First-principles data

Formula; Symmetry; Case; Functional; V/N [Å^3/atom]; experiment
BiGeSbTe₄; No. 119; -; PET-OMAD-S (machine-learned potential); 32; -
rock-salt NaCl; Fm-3m; -1% uniaxial strain along [001]; GGA-PBEsol; 22; unstrained NaCl (Fm-3m): volume = 21.99 Å³/atom (293 K, diffraction)